formula & symmetry & case & theory & remark & highest-frequency Γ mode without LO–TO splitting [cm⁻¹] & lab value \\
\hline
D022 NbAl3 & I4/mmm & - & HSE06 & without LO-TO splitting & 364 & - \\
Au$_{2}$AgInSb & P3m1 & - & HSE06 & doubtful: it relaxed to a cell whose proportions differ from the given one's by over 8%; without LO-TO splitting & 119 & - \\
half-Heusler HfRhSb & F-43m & - & PBEsol & without LO-TO splitting & 205 & - \\
MgCdHg$_{2}$Se$_{4}$ & I$\bar{4}$2m & +0.8% uniaxial strain along [100] & PET-OMAD-S+D3(BJ) (machine-learned potential) & without LO-TO splitting & 289 & - \\
CsMgSbBr$_{6}$ & P312 & - & HISS & without LO-TO splitting & 248 & - \\
ScZrRhCu & F$\bar{4}$3m & at 12 GPa & r2SCAN & without LO-TO splitting & 258 & - \\
C15 TiCo$_{2}$ & - & +5.4% shear strain between [001] and [110] & HSE06 & without LO-TO splitting & 395 & - \\
HfTa$_{2}$N & P4/nmm & - & r2SCAN & without LO-TO splitting & 554 & - \\
SrAuSi & P-6m2 & - & rev-vdW-DF2 & without LO-TO splitting & 283 & - \\
Cs4AuAgAs2 & C2/m & - & PET-MAD-S 1.6 (machine-learned potential) & without LO-TO splitting & 209 & - \\
Pb$_{2}$Hg$_{4}$STe$_{5}$ & P3m1 & on the lattice of Cd2Hg4STe5 & PET-OMAD-S (machine-learned potential) & without LO-TO splitting & 214 & - \\
indium antimonide & - & at 3 GPa & r2SCAN & without LO-TO splitting & 189 & InSb (zinc blende, F-43m) at ambient pressure: highest zone-centre phonon 180 cm⁻¹ (Raman spectroscopy) \\
SrCaLa$_{4}$In$_{2}$N$_{2}$ & I4/mmm & +2.4% uniaxial strain along [110] & PBEsol & without LO-TO splitting & 376 & - \\
Ca$_{2}$MgSe$_{3}$ & Cc & - & PBEsol & without LO-TO splitting & 269 & - \\
ErPtP & F-43m & - & PET-OMat-S (machine-learned potential) & without LO-TO splitting & 180 & - \\
Ba$_{2}$Ag & I4/mcm & - & PET-OMat-S (machine-learned potential) & without LO-TO splitting & 73 & - \\
BaCaMo$_{2}$N$_{2}$ & P$\bar{4}$m2 & - & PET-MAD-S 1.6 (machine-learned potential) & without LO-TO splitting & 415 & - \\
Cs2RbAsF6 & Fm-3m & - & HSE06 & without LO-TO splitting & 479 & - \\
Nb$_{6}$C$_{2}$ON$_{3}$ & Cm & -2.4% biaxial strain in the (001) plane & SevenNet-l3i5 (machine-learned potential) & without LO-TO splitting & 718 & - \\
ScNi5 & F-43m & -0.8% biaxial strain in the (111) plane & PBEsol & without LO-TO splitting & 422 & - \\
CaLa2SnN & P4/mmm & - & PET-MAD-S 1.6 (machine-learned potential) & without LO-TO splitting & 300 & - \\
Cd$_{4}$HgSSe$_{4}$ & R3m & +1.6% biaxial strain in the (0001) plane & PET-MAD-S 1.6 (machine-learned potential) & without LO-TO splitting & 266 & - \\
nickel disilicide & Fm$\bar{3}$m & +1% uniaxial strain along [110] & r2SCAN & without LO-TO splitting & 344 & - \\
HfZrMn$_{4}$ & F$\bar{4}$3m & +0.5% uniaxial strain along [110] & PBEsol & without LO-TO splitting & 330 & - \\